First-principles data

[r2SCAN meta-GGA] Cs₂PdTe₂ (space group #71), (100) face, 8.1-Å-thick slab: theoretical lowest direct bandgap = 0.465 eV
[r2SCAN meta-GGA] CdLi₈N₄Zn (space group #10): lowest photon energy hν with α ≥ 10 μm⁻¹ = 2.517 eV, reflectivity at 589 nm = 23.67 %, n at 589 nm = 2.895, extinction coefficient at 589 nm = 0.030, n at 193 nm = 1.300, extinction coefficient at 193 nm = 1.295
[r2SCAN meta-GGA] Ba₂BiCa₂OP (space group #107), neutral P vacancy, cell size N_atoms = 35 (remark: doubtful): net μ_spin per cell = 0.500 μB, max. atomic spin moment ms = 0.022 μB
[optB88-vdW] CoCuPt₄W₂ (space group #47): density of electronic states g(E) within roughly 0.4 eV on either side of the Fermi level = 1.246 states/eV per atom, max. atomic spin moment ms = 1.316 μB
[r2SCAN meta-GGA] Ni₅Ta (space group #65), (100) face, 7.2-Å-thick slab: density of electronic states g(E) within roughly 0.2 eV on either side of the Fermi level = 0.865 states/eV per atom
[r2SCAN meta-GGA] O₃PdSr₂ (space group #71), (010) face, 8.0-Å-thick slab: mean nearest-neighbour distance = 2.169 Å, film thickness (nucleus to nucleus) = 6.329 Å, shortest interatomic contact = 1.974 Å
[PBEsol+SOC] FeNiPt₂ (space group #119), (100) face, 3.7-Å-thick slab: net magnetization = 1.15 Bohr magnetons per atom
[r2SCAN meta-GGA] EuCrO4 (space group I41/amd): volume = 14.3 Å³ per atom; vs expt.: volume = 13.76 Å³/atom (diffraction)
[r2SCAN meta-GGA] La₃N₆Ta₂, (101)-oriented film, approx. thickness 12 Å, V instead of the outermost Ta: theoretical band gap Eg = 0.00 eV
[HSE06 hybrid DFT] lead dioxide (space group #12), (110) face, 8.8-Å-thick slab: theoretical lowest direct bandgap = 1.437 eV
[r²SCAN+rVV10] CsPo (space group P63/mmc), (11-20) surface, 9.3 Å film (remark: doubtful: it includes the strain energy of another functional's geometry): surface energy σ = 0.29 J/m^2
[v2-sregTM] Ti2W5C3N4 (space group P3m1): density of electronic states g(E) within roughly 0.4 eV on either side of the Fermi level = 0.370 states/eV per atom
[HSE12s] ζ′-Au₅Sn, W substituting for Au (next to 9 Au and 3 Sn), 1/20 substitution: density of electronic states g(E) within roughly 0.4 eV on either side of the Fermi level = 0.304 states/eV per atom
[DFT (PBEsol)] Cu₂GaLa₂ (space group #127), (101) face, 5.2-Å-thick slab: vacuum work function = 2.60 eV
[optB86b-vdW] AgCuIn₂Se₂Te₂ (space group #5), Bi substituting for Te, 1/8 substitution: theoretical electronic gap between occupied and empty levels = 0.000 eV
[r2SCAN meta-GGA] S₂Te₂Y₃ (space group #2), neutral Y vacancy (next to 3 S and 3 Te), cell size N_atoms = 35: mean outward NN displacement Δr around the defect = 0.057 Å, max. displacement of host atoms = 0.177 Å
[vdW-DF] CsN₂V (space group #227), neutral native Cs interstitial, 32-atom simulation cell, with respect to the elemental phases (remark: doubtful: it includes the strain energy of another functional's geometry): defect formation energy = 6.72 eV
[r2SCAN meta-GGA] Al₂BaO₈Ti₂ (space group #147): ΔEf = -3.31 eV per atom
[DFT-LDA] Cd3HgZn2Te6 (space group Pm), Sb substituting for Te (next to 1 Cd and 3 Zn), 1 in 12 (remark: doubtful: it includes the strain energy of another functional's geometry): substitutional energy = 1.32 eV
[HSE06 hybrid DFT] CaHg₂ (space group #191), (112̄0) face, 9.8-Å-thick slab: theoretical band gap Eg = 0.00 eV
[PET-OMAD-S (machine-learned potential)] NbTiV₄ (space group #216), neutral vanadium-on-Ti antisite defect, 24-atom simulation cell, with respect to the elemental phases: defect formation energy = 0.35 eV
[SCAN+rVV10] 1T-vanadium disulfide (space group #164), Te substituting for vanadium, 1/9 substitution (remark: doubtful: it includes the strain energy of another functional's geometry): substitutional energy = 3.61 eV
[HSE06 hybrid DFT] K2TlVSe4 (space group I-42m), (100) surface, 7.8 Å film: theoretical lowest direct bandgap = 2.405 eV
[DFT (PBEsol)] In3Ga3Al2Sb8 (space group Cm), Ge substituting for Ga (site 1 of 3), 1 in 9 (remark: doubtful): substitutional energy = 0.72 eV
[r2SCAN meta-GGA] NbSi₈Ta₂W (space group #10), neutral Nb-on-Ta antisite defect (site 1 of 2), cell size N_atoms = 24: mean outward NN displacement Δr around the defect = 0.000 Å, max. displacement of host atoms = 0.002 Å
[optPBE-vdW] ordered Cd₀.₁₂₅Zn₀.₈₇₅Te (space group #8), In substituting for Zn (site 6 of 7), 1/21 substitution (remark: doubtful: it includes the strain energy of another functional's geometry): substitutional energy = 1.02 eV
[DFT (PBEsol)] D022 VPd3 (space group I4/mmm), (100) surface, 5.7 Å film (remark: not the ground state): net magnetization = 0.40 Bohr magnetons per atom
[HSE06 hybrid DFT] MgSc2Ge2 (space group P4/mbm), neutral C interstitial, 30-atom cell: density of electronic states g(E) within roughly 0.4 eV on either side of the Fermi level = 0.265 states/eV per atom
[DFT (PBEsol)] C₇Hf₆Nb (space group #166), neutral Hf vacancy (site 1 of 3), 42-atom simulation cell, with respect to the elemental phases: defect formation energy = 8.50 eV
[rVV10] MnSe₄Sn (space group #2) (remark: doubtful: it relaxed to a cell whose proportions differ from the given one's by over 8%): bulk modulus = 39 GPa
[r²SCANh] Ag₂O₄SiZn (space group #7), Cd substituting for Zn, 1/4 substitution: theoretical largest energy gap near the Fermi level = 1.750 eV, theoretical electronic gap between occupied and empty levels = 1.750 eV
[DFT-LDA] C₄FeSc₃ (space group #71) (remark: doubtful: it includes the strain energy of another functional's geometry): ΔEf = -0.56 eV per atom